| crystal | space group | case | functional | volume [Å^3/atom] | experimental value |
|---|---|---|---|---|---|
| orthorhombic Ir6Zn3ZrAl2 | Immm, No. 71 | - | HSE06 hybrid DFT | 14.1 | - |
| CaAl2O4 | P21/m | +0.8% biaxial strain in the (001) plane | DFT (PBEsol) | 10.4 | unstrained CaAl2O4 (P21/c): volume = 12.73 Å³/atom (diffraction) |
| tetragonal ordered Zn2AsI0.5Br0.5 | I-4, No. 82 | - | r²SCAN+D3(BJ) | 25.6 | - |
| LiScNiSi | F-43m | +1.2% biaxial strain in the (001) plane | r2SCAN meta-GGA | 13.3 | - |
| trigonal Ta2PtAl3 | P3m1, No. 156 | - | BLYP | 17.5 | - |
| orthorhombic BaYCuS3 | Cmcm, No. 63 | - | HISS | 23.1 | - |
| monoclinic ordered ZnGeP1.5Sb0.5 | C2, No. 5 | - | HSE06 hybrid DFT | 22.0 | - |
| monoclinic Hg2SnTe2Se2 | P2, No. 3 | at 6 GPa | PET-OMat-S (machine-learned potential) | 28.7 | - |
| monoclinic ZnWO4 | P2/c, No. 13 | - | AM05 | 11.0 | volume = 11.07 Å³/atom (293 K, diffraction) |
| orthorhombic MoRuRhPt | Pmmm, No. 47 | - | HSEsol | 13.8 | - |
| monoclinic AgGa2S3I | Cm, No. 8 | - | r2SCAN meta-GGA | 24.8 | - |
| Ti2Mo2Se5Te3 | P3m1 | +2% biaxial strain in the (0001) plane | rVV10 | 24.7 | - |